With DFT-LDA, we obtain for the (11-20) facet of L11 PtCu (film thickness 4.1 Å) a density of states within about 0.2 eV of the Fermi level of 1.273 states/eV per atom.
With DFT (PBEsol), we obtain for the (11-20) surface of CdZnSe2 (P3m1) (6.2 Å film) an electron affinity of 3.9 eV.
With WC, we obtain for rock-salt MgSe a calculated band gap of 1.9 eV. In the lab, MgSe (zincblende, F-43m) shows a band gap of 4.0 eV.
With DFT (PBEsol), we obtain for perovskite MgGeO3 a formation energy of -2.1 eV per atom. In the lab, MgGeO3 (phase not stated) shows a formation enthalpy of -1208.3 kJ/mol (298 K).
With PBE+D3(BJ), we obtain for W2Mo2SSe7 (#6) a calculated widest gap near the Fermi level of 0.760 eV and a calculated gap between filled and empty levels of 0.760 eV.
With PBE+D4, we obtain for a N substitutional on O (site 2 of 3) in theta-Al2O3 (#12) (5.56% N-doped) a net spin moment of the cell of 1 μB and a largest spin moment on one atom of 0.886 μB.
Calculations on the (11-20) facet of MnFeNi (#156) (film thickness 4.9 Å) with DFT-LDA (remark: doubtful: it includes the strain energy of another functional's geometry) yield a surface energy of 3.7 J/m².
With HSE06@PBE, we obtain for a neutral O-site vacancy (site 1 of 3) in ZrSn3O8 (#71) (calculated in a cell of 24 atoms) a calculated widest gap near the Fermi level of 1.235 eV and a calculated gap between filled and empty levels of 1.235 eV.
With SevenNet-l3i5 (machine-learned potential), we obtain for an As substitutional on O (site 3 of 5) in ordered Mg0.4Zn0.6O (#160) (1 of 20 replaced) a substitution energy of 4.9 eV.
Calculations on a sheet of MoSeTe (#186) (1L) with rev-vdW-DF2 yield a cleavage energy of 0.4 J/m².
Calculations on a neutral Si-site vacancy (8-fold site) in C49-TiSi2 (supercell of 30 atoms, under silicon-rich conditions) with r2SCAN meta-GGA (remark: doubtful: it includes the strain energy of another functional's geometry) yield a formation energy of 1.3 eV.
With DFT-LDA, we obtain for the (11-20) facet of ordered Mg0.5Zn0.5O (#160) (film thickness 8.2 Å) an electron affinity of 4.1 eV.
Calculations on the (001) facet of NbAl12 (#204) (film thickness 11.4 Å) with DFT (PBE) (remark: doubtful: it includes the strain energy of another functional's geometry) yield a surface energy of 1.0 J/m².
Calculations on a neutral O vacancy in alpha-quartz GeO2 (P3121) (27-atom cell, Ge-rich) with revPBE (remark: doubtful: it includes the strain energy of another functional's geometry) yield a formation energy of 0.5 eV.
Calculations on Bi3Se4 (#166) with PBE+D3(BJ) yield a formation energy of -0.3 eV per atom. Experimentally, it has a formation enthalpy of -204.5 kJ/mol (powder, 298 K, EMF of concentration cells).
With PBE+D3(BJ), we obtain for HgSbS3 (#2) a calculated band gap of 0.8 eV.
With DFT (PBEsol), we obtain for the (001) surface of Na3PS4 (I-43m) (13.8 Å film) a mean distance to the nearest neighbour of 2.345 Å, a distance between the film's outermost nuclei of 12.89 Å and a shortest distance between two atoms of 2.050 Å.
Calculations on NaLi5MnCl8 (#71) with MACE-MPA-0 (machine-learned potential) yield a bulk modulus of 29 GPa.
Calculations on LaLuO2Cl2 (#74) with DFT (PBE) yield a formation energy of -3.1 eV per atom.
With LDA+SOC, we obtain for BiSbSTe2 (R3m) (remark: doubtful: the gap is so narrow that the bands may be inverted) an electron effective mass of 0.07 electron masses.
Calculations on the (11-20) facet of SnPbGe2 (#156) (film thickness 8.9 Å) with PBE+D3(BJ) yield an electron affinity of 4.2 eV.
Calculations on Al2InGaO6 (R3) with DFT (PBE) yield a density of 5.549 g/cm³, a mean distance to the nearest neighbour of 1.926 Å, a lattice constant a of 5.069 Å, a lattice constant c of 13.49 Å, a mean distance from In to its 6 nearest neighbours of 2.201 Å and a mean distance from Al to its 6 nearest neighbours of 1.955 Å.
With revPBE, we obtain for TiRh (#187) a density of states within about 0.2 eV of the Fermi level of 1.455 states/eV per atom and a mean Fermi velocity of 2.670 10⁵ m/s.
With DFT (PBE), we obtain for Mg substituting for Al in delafossite AgAlO2 (R-3m) (1 in 7) a net spin moment of the cell of 0.999 μB and a largest spin moment on one atom of 0.080 μB.
With DFT-LDA, we obtain for a neutral Li interstitial defect in Mo4S4SeTe3 (#156) (calculated in a cell of 36 atoms) (remark: doubtful) a density of states within about 0.4 eV of the Fermi level of 0.159 states/eV per atom.
Calculations on a sheet of TaSn2S5Se (#8) (1L) with PBE+D3(BJ) yield a formation energy of -0.6 eV per atom.
Calculations on the (001) facet of FeB (#63) (film thickness 8.9 Å) with DFT (PBE) yield a magnetic moment of 0.7 μB per atom.
Calculations on stishovite (SiO2) (at a (001) biaxial strain of +1.5%) with r²SCAN0 yield a calculated widest gap near the Fermi level of 8.625 eV and a calculated gap between filled and empty levels of 8.625 eV. Measurements on unstrained SiO2 (P42/mnm) find an optical gap of 8.75 eV (single crystal, 290 K, optical absorption threshold).
With HSE06@PBE, we obtain for a sheet of PbO (#129) (2-layer stack) an ionization energy of 5.0 eV.
With r2SCAN meta-GGA, we obtain for a F substitutional on O (next to 4 Zn) in ordered Cd0.5Zn0.5O (#156) (1 of 16 replaced) a lattice constant a of 3.410 Å, a lattice constant c of 11.30 Å, a mean distance from the doped site to its 4 nearest neighbours of 2.212 Å and a change in volume per atom of 1.158 %.
Calculations on Ca3Ag3PSb2 (P-6) with DFT (PBEsol) yield a formation energy of -0.7 eV per atom.
With MACE-MPA-0 (machine-learned potential), we obtain for Co4HfZrSi4 (#12) a lowest optical phonon at the zone centre (negative if imaginary) of 70.58 cm⁻¹.